First-principles data

Pd3Ag (C2/m); HSEsol; average volume per atom: 15.0 Å^3/atom
CsCl-type LuHg (Pm-3m); PET-OMAD-S (machine-learned potential); average volume per atom: 23.1 Å^3/atom [expt.: volume 23.46 Å³/atom (diffraction)]
chalcopyrite ZnGeSb2 (I-42d); DFT (LDA); average volume per atom: 27.3 Å^3/atom
Sn11C (P3m1); optPBE-vdW; average volume per atom: 33.7 Å^3/atom
alpha-SnS; optB86b-vdW; average volume per atom: 24.4 Å^3/atom [expt.: volume 24.19 Å³/atom (diffraction)]
Co2C (Pnnm); OFR2; average volume per atom: 8.9 Å^3/atom [expt.: volume 9.38 Å³/atom (diffraction)]
HgGeSb2 (R-3m, no. 166); optB88-vdW; average volume per atom: 26.8 Å^3/atom
SrV2O6 (C2/m, no. 12); DFT-r2SCAN; average volume per atom: 13.1 Å^3/atom [expt.: SrV2O6 (Pnma): volume 12.49 Å³/atom (diffraction)]
RbCaSbI6 (P312, no. 149); DFT-r2SCAN; average volume per atom: 48.7 Å^3/atom
Sc3AlC (P63/mmc); DFT-HSE06; average volume per atom: 18.9 Å^3/atom
CsKZrF6 (P312, no. 149), -4.5% biaxial strain in the (10-10) plane; DFT-r2SCAN; average volume per atom: 22.0 Å^3/atom
HfSn2 (Cmcm); HSEsol+SOC; average volume per atom: 22.0 Å^3/atom
KLa2NbO6 (C2/m, no. 12), -1.5% biaxial strain in the (010) plane; r2SCAN+D3(BJ); average volume per atom: 15.3 Å^3/atom
Cs2RhClBr5 (I4mm, no. 107); HSE12s; average volume per atom: 35.1 Å^3/atom
Rb3CuI2 (Immm, no. 71); HSE03; average volume per atom: 50.6 Å^3/atom
Ba3CaN2O (P4/mmm, no. 123); DFT-HSE06; average volume per atom: 24.5 Å^3/atom